DFT results

Sn3CuO4 [P4mm, tetragonal]; LDA; formation enthalpy -1.3 eV/atom
L10 iron palladium [P4/mmm, tetragonal]; PBEsol; density of electronic states g(E) within roughly 0.2 eV on either side of the Fermi level 0.636 states/eV per atom; average band velocity magnitude at EF 4.729 10⁵ m/s; spin polarization ratio near the Fermi energy -57.43 %; maximum local spin moment 2.890 μB; E − E(P3m1) -87.78 meV per atom [expt.: ordered moment = 3.01 μB (for Fe, extrapolated from room temperature to 0 K, by neutron diffraction)]
Mn [Fmmm]; LDA (VWN); magnetic moment per atom 0.0 μB/atom
ZnCd3Se2Te2 [Cm, monoclinic], -2% [001] uniaxial strain; r2SCAN; average electron effective mass 0.10 m_0
IrSrBaO4 [I4mm, tetragonal], ε_biax = -1% in the (001) plane; PBEsol; strain perpendicular to the (001) plane 0.578 %
CdSbSnI [Pmmn]; vdW-DF-cx; computed energy band gap 0.0 eV
cubic double perovskite Pb2CoTeO6; PBEsol (remark: not the ground state; doubtful: it includes the strain energy of another functional's geometry); formation enthalpy -1.0 eV/atom
Bi2NbTa [Imm2, orthorhombic]; PET-OMAD-S (machine-learned potential); formation enthalpy 0.4 eV/atom
CuPt-type Ga2AsSb; r2SCAN; density of electronic states g(E) within roughly 0.2 eV on either side of the Fermi level 0.011 states/eV per atom
strontium diazenide [I4/mmm, tetragonal]; LDA; formation enthalpy -1.1 eV/atom
CoPdGe2 [Pmn2_1, orthorhombic]; PBE; density of electronic states g(E) within roughly 0.2 eV on either side of the Fermi level 0.467 states/eV per atom
alpha-tin selenide, ε_biax = -1.6% in the (100) plane; rev-vdW-DF2; volume per atom 27 Å^3/atom [expt.: unstrained SnSe (Fm-3m): volume = 27.27 Å³/atom (diffraction)]
rhombohedral potassium niobate; PBEsol; volume per atom 13 Å^3/atom [expt.: KNbO3 (P4mm): volume = 12.98 Å³/atom (diffraction)]
Rh3Si2 [P-3m1, trigonal], ε_biax = +2% in the (0001) plane; PBEsol; density of electronic states g(E) within roughly 0.2 eV on either side of the Fermi level 0.235 states/eV per atom; total energy per atom referenced to zero strain 11.52 meV per atom; mean in-plane stress σ∥ (positive = tensile) 6.738 GPa
Ge5SiN8 [Pm, monoclinic], 20 GPa; PET-OMat-S (machine-learned potential); volume per atom 11 Å^3/atom
lithium tantalate [C2/c, monoclinic]; PBEsol; computed energy band gap 4.1 eV [expt.: LiTaO3 (R3c): band gap = 4.7 eV]
Ag3Sb [Pmmn, orthorhombic], ε_biax = +2% in the (010) plane; r2SCAN; density of electronic states g(E) within roughly 0.2 eV on either side of the Fermi level 0.206 states/eV per atom
cubic CaZrO3 [Pm-3m], at 2.5 GPa; PBEsol; bulk modulus K 177 GPa [expt.: CaZrO3 (GdFeO3-type perovskite, Pnma): bulk modulus = 154 GPa (isothermal, from high-pressure compression)]
Cd2AsCl [P3m1, trigonal], ε_biax = +1% in the (0001) plane; PET-OMat-S (machine-learned potential); total energy per atom referenced to zero strain 1.490 meV per atom; mean in-plane stress σ∥ (positive = tensile) 0.747 GPa
AlGa2InO6 [Cm, monoclinic]; PBE; formation enthalpy -2.0 eV/atom
RhNiCuAl3 [Amm2]; r2SCAN; ρ_calc 6.692 g/cc; average nearest-neighbor distance ⟨dNN⟩ 2.512 Å; unit-cell parameter a 2.922 Å; b 4.150 Å; unit-cell edge length c 12.53 Å; ⟨dNN⟩ (Rh site, 8-fold coordination) 2.561 Å
wurtzite ZnSe [P63mc]; GW (G₀W₀@PBEsol); computed energy band gap 2.4 eV [expt.: band gap = 2.83 eV (wurtzite, 300 K)]
Hg2SeTe [P3m1, trigonal]; PBEsol (remark: doubtful); elastic constant C44 11.19 GPa; ν (Hill average) 0.372; longitudinal acoustic velocity (polycrystalline average) 2.796 km s⁻¹; vt (polycrystal) 1.261 km s⁻¹; Debye temperature derived from elastic moduli 133.8 K
YAH (yttrium orthoaluminate); RPBE (remark: doubtful: it includes the strain energy of another functional's geometry); formation enthalpy -3.0 eV/atom [expt.: YAlO3 (perovskite, Pnma): formation enthalpy = -1813.4 kJ/mol (298 K)]